| Compound | Space group | observed | Theory | Elastic stiffness coefficient c<sub>33</sub> [GPa] | Elastic stiffness coefficient c<sub>44</sub> [GPa] | Elastic stiffness coefficient c<sub>66</sub> [GPa] |
|---|---|---|---|---|---|---|
| strontiofluorite (SrF<sub>2</sub>) | - | C44 = 31.9 GPa (single crystal, 298 K, adiabatic) | revPBE+D3 | 112 | 26.8 | 26.8 |
| WB<sub>4</sub> | P6<sub>3</sub>/mmc | - | B3LYP | 990 | 137 | 218 |
| InN | - | InN (P63mc): C33 = 265 GPa (film, grazing-incidence inelastic x-ray scattering), C44 = 55 GPa (film, grazing-incidence inelastic x-ray scattering), C66 = 58 GPa (film, grazing-incidence inelastic x-ray scattering) | vdW-DF-cx | 216 | 45.7 | 51.9 |
| Ti<sub>5</sub>Si<sub>3</sub> | P6<sub>3</sub>/mcm | C33 = 268 GPa (hexagonal Ti5Si3, 298 K), C44 = 93 GPa (hexagonal Ti5Si3, 298 K), C66 = 89.3 GPa (single crystal, rectangular parallelepiped resonance) | r2SCAN+D3 | 298 | 107 | 96.5 |
| scheelite-type ZrGeO<sub>4</sub> | - | - | rVV10 | 286 | 69.8 | 95.8 |
| gamma-CuBr | - | C44 = 14.7 GPa | OFR2 | 65.2 | 16.6 | 16.6 |
| perovskite NaOsO<sub>3</sub> | - | - | revPBE | 248 | 67.9 | 70.2 |
| A15 V<sub>3</sub>Si | Pm-3n | C44 = 81 GPa (A15) | rVV10 | 257 | 68.0 | 68.0 |
| bcc V | - | C44 = 43 GPa (bcc, single crystal, 300 K, adiabatic) | vdW-DF3-opt2 | 281 | 14.9 | 14.9 |
| PdCrO<sub>2</sub> delafossite | - | - | LDA | 629 | 60.4 | 45.3 |
| PbAlO(BO3) | Pnma | - | vdW-DF3-opt2 | 156 | 89.9 | 56.1 |
| alpha-CaF<sub>2</sub> | - | C44 = 33.8 GPa (fluorite, single crystal, 295.5 K, adiabatic), C66 = 33.8 GPa (fluorite, single crystal) | B3LYP | 162 | 31.8 | 31.8 |
| zinc-blende AlP | F-43m | - | vdW-DF3-opt2 | 127 | 61.5 | 61.5 |
| rock-salt EuTe | Fm-3m | C44 = 16.3 GPa (77.6 K) | rev-vdW-DF2 | 104 | 15.6 | 15.6 |
| α-BiB3O6 | C2 | - | LAK | 132 | 16.6 | 74.2 |
| Ti<sub>2</sub>CS MAX phase | - | - | GGA-PBE | 354 | 159 | 118 |
| Cu | - | C44 = 75 GPa (cubic, single crystal, 298 K), C66 = 75.2 GPa (single crystal) | r²SCAN | 202 | 91.5 | 91.5 |
| wurtzite ZnS | P63mc | C33 = 138 GPa (single crystal, ultrasonic), C44 = 29 GPa (single crystal, ultrasonic), C66 = 32.4 GPa | rVV10 | 137 | 26.4 | 30.9 |
| Ti<sub>3</sub>AlC<sub>2</sub> | P6<sub>3</sub>/mmc | - | revTPSS | 310 | 129 | 146 |
| O'3-NaNiO2 | C2/m | - | vdW-DF2 | 177 | 59.1 | 72.7 |
| gamma-TiAl | P4/mmm | - | optB86b-vdW | 174 | 115 | 41.3 |
| rock salt PbS | - | C44 = 24.8 GPa (galena, single crystal, 298 K) | GGA-PBEsol | 149 | 19.6 | 19.6 |
| Mo2BC | Cmcm | - | r2SCAN0 | 662 | 195 | 207 |
| monoclinic Ga<sub>2</sub>O<sub>3</sub> | - | - | MS2 | 337 | 49.6 | 91.9 |
| CdSb-type ZnSb | - | - | HSE06+D3 | 110 | 22.1 | 41.0 |
| CsCl-type TmCd | - | - | r2SCAN0 | 96.9 | 60.1 | 60.1 |
| MAX-phase V<sub>2</sub>GeC | - | - | HSEsol | 363 | 203 | 94.4 |
| Ta | Im-3m | C44 = 82.55 GPa (cubic, single crystal, 298 K) | LDA | 303 | 72.7 | 72.7 |
| cubic SrTiO<sub>3</sub> | Pm-3m | C44 = 123.6 GPa (cubic, single crystal) | LDA | 384 | 119 | 119 |
| chalcopyrite AgGaS<sub>2</sub> | I-42d | C33 = 75.8 GPa (chalcopyrite, Brillouin scattering), C44 = 24.1 GPa (chalcopyrite, Brillouin scattering), C66 = 30.8 GPa (chalcopyrite, Brillouin scattering) | r2SCAN0 | 81.8 | 27.0 | 33.3 |
| α-Cr | - | C44 = 100.8 GPa (bcc, single crystal, 298 K) | vdW-DF3-opt2 | 481 | 98.9 | 98.9 |
| CsCl-type FeAl | - | - | revPBE+D3 | 285 | 163 | 163 |